{"compound": "NiAs-type PtSn", "space_group": "P6₃/mmc", "method": "GGA-PBEsol", "electron-phonon resistivity at 300 K [uOhm cm]": 7.6}
{"compound": "LaAg₂Si₂", "space_group": "I4/mmm", "method": "GGA-PBEsol", "electron-phonon resistivity at 300 K [uOhm cm]": 13.2}
{"compound": "LaNi₄Ge", "space_group": "Cmmm", "method": "r²SCAN", "electron-phonon resistivity at 300 K [uOhm cm]": 27.5}
{"compound": "RuCu", "space_group": "P4/nmm", "method": "r²SCAN", "electron-phonon resistivity at 300 K [uOhm cm]": 9.5}
{"compound": "HfTaMo₄", "space_group": "Cmmm", "system": "in the unit cell of TiTaMo₄", "method": "GGA-PBEsol", "electron-phonon resistivity at 300 K [uOhm cm]": 4.8}
{"compound": "NbIn₂", "space_group": "P4/mmm", "method": "GGA-PBEsol", "electron-phonon resistivity at 300 K [uOhm cm]": 19.2}
{"compound": "B27 TiSi", "system": "(001) in-plane biaxial strain of -1%", "experiment": "unstrained TiSi (orthorhombic, Pnma): resistivity = 63 μΩ cm", "method": "r²SCAN", "electron-phonon resistivity at 300 K [uOhm cm]": 19.8}
{"compound": "Zr₄CN₃", "space_group": "Amm2", "method": "GGA-PBEsol", "electron-phonon resistivity at 300 K [uOhm cm]": 64.7}
{"compound": "RuLiZn₂", "space_group": "Fm3̄m", "method": "GGA-PBEsol", "electron-phonon resistivity at 300 K [uOhm cm]": 9.8}
{"compound": "ZrRuNiMg", "space_group": "F4̄3m", "method": "r²SCAN", "electron-phonon resistivity at 300 K [uOhm cm]": 16.8}
{"compound": "Mg₂ScAu", "space_group": "P4mm", "method": "GGA-PBEsol", "electron-phonon resistivity at 300 K [uOhm cm]": 17.6}
{"compound": "ordered Ta₂W₀.₅Mo₀.₅", "space_group": "P4/mmm", "method": "GGA-PBEsol", "electron-phonon resistivity at 300 K [uOhm cm]": 10.7}
{"compound": "NbIrCu₄", "space_group": "F4̄3m", "method": "GGA-PBEsol", "remark": "doubtful", "electron-phonon resistivity at 300 K [uOhm cm]": 27.1}
{"compound": "fluorite-type LaH2", "space_group": "Fm-3m", "experiment": "resistivity = 30 μΩ cm (295 K)", "method": "r²SCAN", "electron-phonon resistivity at 300 K [uOhm cm]": 21.4}
{"compound": "Ca2Ni3P4", "space_group": "P-4m2", "method": "r²SCAN", "electron-phonon resistivity at 300 K [uOhm cm]": 24.3}
{"compound": "La₂AlSi₂", "space_group": "Immm", "system": "in the unit cell of La₂InSi₂", "method": "r²SCAN", "electron-phonon resistivity at 300 K [uOhm cm]": 80.5}
{"compound": "BaCuInSn", "space_group": "R3m", "method": "GGA-PBEsol", "electron-phonon resistivity at 300 K [uOhm cm]": 39.8}
{"compound": "SrAuGa₃", "space_group": "I4mm", "method": "GGA-PBEsol", "electron-phonon resistivity at 300 K [uOhm cm]": 15.1}
{"compound": "Pt₄GaSi", "space_group": "P4/mmm", "method": "r²SCAN", "electron-phonon resistivity at 300 K [uOhm cm]": 3.0}
{"compound": "YGa₂Ge₂", "space_group": "P3̄m1", "system": "in the unit cell of YAl₂Ge₂", "method": "GGA-PBEsol", "electron-phonon resistivity at 300 K [uOhm cm]": 32.0}
{"compound": "HfTa3C4", "space_group": "Pm-3m", "method": "GGA-PBEsol", "electron-phonon resistivity at 300 K [uOhm cm]": 15.6}
{"compound": "NbIrAgPt", "space_group": "Pmmm", "system": "in the unit cell of NbIrRhPt", "method": "GGA-PBEsol", "electron-phonon resistivity at 300 K [uOhm cm]": 31.9}
{"compound": "MgPt₄PdSb", "space_group": "P4/mmm", "method": "r²SCAN", "electron-phonon resistivity at 300 K [uOhm cm]": 10.2}
{"compound": "HfAgNiAl", "space_group": "P63mc", "system": "on the lattice of HfPdNiAl", "method": "r²SCAN", "electron-phonon resistivity at 300 K [uOhm cm]": 36.3}
{"compound": "Zr2InZn", "space_group": "P4/mmm", "method": "GGA-PBEsol", "electron-phonon resistivity at 300 K [uOhm cm]": 32.4}
{"compound": "Pt3Cd2Cu", "space_group": "P-3m1", "method": "r²SCAN", "electron-phonon resistivity at 300 K [uOhm cm]": 7.3}
{"compound": "ScNbC₂", "space_group": "R3̄m", "method": "GGA-PBEsol", "electron-phonon resistivity at 300 K [uOhm cm]": 20.5}
{"compound": "V₂Al", "space_group": "Fmmm", "method": "r²SCAN", "electron-phonon resistivity at 300 K [uOhm cm]": 27.8}
{"compound": "ZnZr₃", "space_group": "Pmmn", "system": "in the unit cell of MgZr₃", "method": "r²SCAN", "electron-phonon resistivity at 300 K [uOhm cm]": 166.3}
{"compound": "ScAu₂Sn", "space_group": "P4/mmm", "method": "GGA-PBEsol", "electron-phonon resistivity at 300 K [uOhm cm]": 17.8}
{"compound": "ZrMoN₂", "space_group": "P312", "method": "GGA-PBEsol", "electron-phonon resistivity at 300 K [uOhm cm]": 64.7}
{"compound": "C54 TiSi₂", "system": "(100) in-plane biaxial strain of -1.6%", "experiment": "unstrained TiSi2 (Fddd): resistivity = 16.9 μΩ cm (295 K)", "method": "GGA-PBEsol", "electron-phonon resistivity at 300 K [uOhm cm]": 9.8}